Simulation summary

With GGA-PBEsol, we obtain for ordered In0.5Ga0.5Sb in P3m1, trigonal a cell volume per atom of 32 A^3/atom. With MACE-MPA-0+D3(BJ) (machine-learned potential), we obtain for TiSiN2O in Cc, monoclinic (remark: doubtful: it relaxed to a cell whose proportions differ from the given one's by over 8%) a cell volume per atom of 13 A^3/atom. With GGA-PBE, we obtain for Ni3Pd2 in C2/m, monoclinic a cell volume per atom of 13 A^3/atom. With PET-MAD-S 1.6 (machine-learned potential), we obtain for Cs2HfS3 in P21/m a cell volume per atom of 29 A^3/atom. Calculations on GeCrTe3 in R-3 with PET-OMat-S+D3(BJ) (machine-learned potential) yield a cell volume per atom of 26 A^3/atom. Experiment gives it a volume of 27.36 Å³/atom (270 K, diffraction). Calculations on Pd4SiGe3 in Pm with PET-OMAD-S (machine-learned potential) yield a cell volume per atom of 15 A^3/atom. Calculations on Mg2GeO4 in I-42d, tetragonal with DFT-LDA yield a cell volume per atom of 11 A^3/atom. In experiments on Mg2GeO4 (Fd-3m), the volume is 10.01 Å³/atom (diffraction). With GGA-PBEsol, we obtain for ordered K0.25Rb0.75NaTe in P-43m, cubic a cell volume per atom of 41 A^3/atom. Calculations on thenardite (Na2SO4) in Fddd, orthorhombic with MACE-MPA-0 (machine-learned potential) yield a cell volume per atom of 13 A^3/atom. Experiment gives it a volume of 12.67 Å³/atom (diffraction). With MACE-MPA-0 (machine-learned potential), we obtain for Mn4CoNiCu2Sb4 in I-42m a cell volume per atom of 18 A^3/atom. Calculations on β-HgS in F-43m with Stillinger-Weber (force field) yield a cell volume per atom of 25 A^3/atom. Experimentally, HgS (F-43m) has a volume of 25.05 Å³/atom (diffraction). Calculations on Cd2MgK3F9 in P-3m1, trigonal with GGA-PBEsol yield a cell volume per atom of 15 A^3/atom. Calculations on HfSiO4 in Cmmm with GGA-PBEsol yield a cell volume per atom of 10 A^3/atom. Experimentally, HfSiO4 (I41/amd) has a volume of 10.73 Å³/atom (diffraction). Calculations on ordered Ge1.5Sn0.5SiN4 in Pm, monoclinic with PBEsol+D3 yield a cell volume per atom of 12 A^3/atom. Calculations on CrWO6 in P4/mmm, tetragonal with GGA-PBE (remark: doubtful) yield a cell volume per atom of 13 A^3/atom. Calculations on ordered Hf0.5Ti0.5O2 in I41md, tetragonal with GGA-PBE yield a cell volume per atom of 12 A^3/atom.